Simulation summary

Ca₂NiIn₂O₆ (No. 139) | r2SCAN meta-GGA | largest single-site spin moment (m_max) 1.250 Bohr magnetons
MgSc₂FeSn₃ (No. 62) | DFT (PBE) | largest single-site spin moment (m_max) 1.930 Bohr magnetons
Cr₂SnO₆ (No. 41) | PBE+U | largest single-site spin moment (m_max) 2.330 Bohr magnetons
LaNdCuO₄ (No. 107), -2.4% [110] uniaxial strain, lateral dimensions fixed | DFT (PBE) | largest single-site spin moment (m_max) 2.660 Bohr magnetons | applied uniaxial stress (σ > 0 for tension) -7.572 GPa
CoRu₂P₂O₁₀ (No. 14) | r2SCAN meta-GGA | largest single-site spin moment (m_max) 2.690 Bohr magnetons
CrI2 (P21), +3% biaxial strain in the (010) plane | vdW-DF-C09 | largest single-site spin moment (m_max) 3.778 Bohr magnetons; vs experimental value: unstrained CrI2 (Cmc21): ordered moment 2.95 μB (for Cr, 8 K, time-of-flight neutron powder diffraction)
Lu₃Cr₆NiC₂ (No. 63) | DFT (PBE) | largest single-site spin moment (m_max) 1.980 Bohr magnetons
TiCoAl₂ (No. 225), external pressure of 4.5 GPa | r2SCAN meta-GGA (remark: doubtful) | largest single-site spin moment (m_max) 0.759 Bohr magnetons
K₂Y₂V₃O₁₀ (No. 139) | r2SCAN meta-GGA | largest single-site spin moment (m_max) 1.000 Bohr magnetons
K₂MgNiF₆ (No. 123) | r2SCAN meta-GGA | largest single-site spin moment (m_max) 1.740 Bohr magnetons
Na₄FeF₇ (No. 216) | r2SCAN meta-GGA | largest single-site spin moment (m_max) 4.310 Bohr magnetons
MnNiP2S6 (C2) | r²SCAN+rVV10 | largest single-site spin moment (m_max) 4.321 Bohr magnetons